Computed values

compound & symmetry & system & functional & remark & computed band gap [eV] & experimental value \\
\hline
niobium(IV) sulfide & - & ultrathin sheet, biaxial strain ε_∥ = +3% & PBE & - & 0.00 & - \\
iron monoselenide & Cmme & uniaxial ε_[010] = +3%, ε_⊥ = 0 & LDA & - & 0.00 & - \\
ordered MgTe0.25Se0.75 & R3m & biaxial ε_∥ = -3%, (0001) plane & PBE & - & 1.37 & - \\
Y2FeAlO6 & Fm-3m & - & TPSS & - & 0.00 & - \\
Y2MoN2O2 & P-6m2 & - & RPBE & - & 0.00 & - \\
Co7Cu & C2/m & +1% strain applied along the [001] axis & AM05 & - & 0.00 & - \\
ordered GaAs0.75P0.25 & Cm & - & GW (G₀W₀@PBE) & - & 1.49 & GaAs0.75P0.25 (alloy, F-43m): band gap = 1.72 eV (film, photoluminescence) \\
fluorite-type silicon(IV) oxide & Fm-3m & - & PBE0@PBE & - & 4.37 & SiO2 (phase not stated): band gap = 9.0 eV (300 K) \\
SnSSe & - & sheet, +3% biaxial strain in its plane & HSE06@PBE & - & 1.78 & - \\
Al3PAs2 & P3m1 & at 2 GPa & PBE+D3(BJ) & - & 1.32 & - \\
AuBe5-type HfNi5 & - & at 10 GPa & PBE & - & 0.00 & - \\
CaH12O6I2 & P321 & cell parameters taken from CaH12O6Br2 & HSE06 & - & 5.04 & - \\
TaSbO5 & Pm & - & GW (G₀W₀@PBE) & - & 3.28 & - \\
Pd4Se & P-421c & - & SCAN & - & 0.00 & band gap = 0 eV (a metal, no gap) \\
GeSiCSn & P3m1 & biaxial ε_∥ = +1.6%, (0001) plane & HSE06 & doubtful: the step to a band edge, which was taken from another method's bands, may not hold here & 0.00 & - \\
3R-AgRhO2 & - & - & PBEsol & - & 0.40 & band gap = 1.7 eV (powder, diffuse reflectance) \\
β-Si3N4 & P63/m & +2% uniaxial strain along [1-100] & PBEsol & - & 4.05 & unstrained Si3N4 (amorphous): band gap = 5.0 eV (approximate value) \\
Al3P2As & P3m1 & +6.75% shear strain between [1-100] and [11-20] & GW (G₀W₀@LDA) & - & 1.30 & - \\
alpha-elemental tin & Fd-3m & biaxial ε_∥ = -1%, (111) plane & PBEsol & - & 0.00 & unstrained Sn (α, Fd-3m): band gap = 0.0 eV (300 K) \\
ordered CdS0.5Te0.5 & Cm & - & HSE06@PBE & - & 0.84 & - \\
TiTaRuCo5 & Pmm2 & - & WC & - & 0.00 & - \\
SnPbSeTe & R3m & -2.4% strain applied along the [0001] axis & revTPSS & doubtful: the gap is so narrow that the bands may be crossed or inverted & 0.04 & - \\
Sn2GeSeTe2 & P-3m1 & biaxial ε_∥ = -1.6%, (0001) plane & PBEsol & - & 0.00 & - \\
ordered Ge0.5Si0.5O2 & R-3m & - & AM05 & - & 3.65 & - \\
CuAgAl2Se4 & I-4 & +2% biaxial strain parallel to (001), zero out-of-plane strain & PBE0 & - & 2.69 & - \\
La4PdNiO8 & C2/m & at 4.5 GPa & PBE & not the ground state & 0.00 & - \\
hafnium monosilicide & Cmmm & - & optB88-vdW & - & 0.00 & - \\
cadmium monosulfide & P63mc & +1.5% biaxial strain parallel to (10-10), zero out-of-plane strain & PBEsol & - & 0.93 & unstrained CdS (phase not stated): band gap = 2.42 eV (direct, bulk) \\
ordered Ga0.6Al0.4As0.6Sb0.4 & I-4m2 & at 6 GPa & PBE+D2 & - & 0.48 & - \\
GST-124 & - & ultrathin sheet & PBE & - & 0.33 & - \\
HfNb4N5 & I4/mmm & at 6 GPa & PBE & - & 0.00 & - \\
CePtSi2 & Cmcm & +1% biaxial strain parallel to (100), zero out-of-plane strain & PBE & - & 0.00 & unstrained CePtSi2 (Cmcm): band gap = 0 eV (a metal, no gap) \\